First-principles data

AgInSe2 (silver indium selenide) (P4_2/m, No. 84) was studied in LAK, where its atomic volume equals 35.5 A^3/atom. Measurements on AgInSe2 (I-42d) find a volume of 27.00 Å³/atom (diffraction).
PdCu2Al3 (P4/mmm, No. 123) (+0.8% equibiaxial strain in (001)) was studied in PBEsol, where its atomic volume equals 13.4 A^3/atom.
MgCo4In3 (P4/mmm, No. 123) was studied in MACE-MPA-0 (machine-learned potential), where its atomic volume equals 14.9 A^3/atom.
AuNiP (P4/nmm, No. 129) was studied in LDA, where its atomic volume equals 13.6 A^3/atom.
Within rev-vdW-DF2, AuAlSe2 (R-3m, No. 166) is found to have an atomic volume of 23.4 A^3/atom.
Ti6Ga2C (Fm-3m, No. 225) was studied in PET-OMat-S (machine-learned potential), where its atomic volume equals 15.2 A^3/atom.
C14H16Cl2N2O6 (P-1, No. 2) (at a pressure of 2 GPa) was studied in r²SCAN+D3(BJ)-ATM, where its atomic volume equals 8.5 A^3/atom. In experiments on C14H16Cl2N2O6 (P-1) at ambient pressure, the volume is 9.91 Å³/atom (180 K, diffraction).
Within HSE06+D3, HfMo2S8 (P-3m1, No. 164) is found to have an atomic volume of 26.2 A^3/atom.